PET-OMat-S (machine-learned potential) run on SrAg2AlGe [Imm2, orthorhombic] finished: volume = 22.2 Å³ per atom
PBEsol run on Mg3V2O8 [Cmce, orthorhombic], +1% biaxial strain in the (100) plane finished: volume = 11.2 Å³ per atom
SevenNet-l3i5 (machine-learned potential) run on Sn2ZnO3 [P21/m] finished: volume = 19.1 Å³ per atom
PBEsol run on WNbZrSnS8 [P-1, triclinic] finished: volume = 21.5 Å³ per atom
r2SCAN run on FrKF2 [R-3m, rhombohedral], -3.6% biaxial strain in the (0001) plane finished: volume = 22.9 Å³ per atom
PET-OMat-S (machine-learned potential) run on Ti5Mn3Ge4 [C2/m, monoclinic] finished: volume = 14.9 Å³ per atom
HSE06 run on Cu6InSn [P-6m2, hexagonal] finished: volume = 14.3 Å³ per atom
r²SCAN-L run on rock-salt ZrN [Fm-3m, cubic], -0.8% biaxial strain in the (111) plane finished: volume = 12.0 Å³ per atom; vs lab value: unstrained ZrN (Fm-3m): volume 11.99 Å³/atom (diffraction)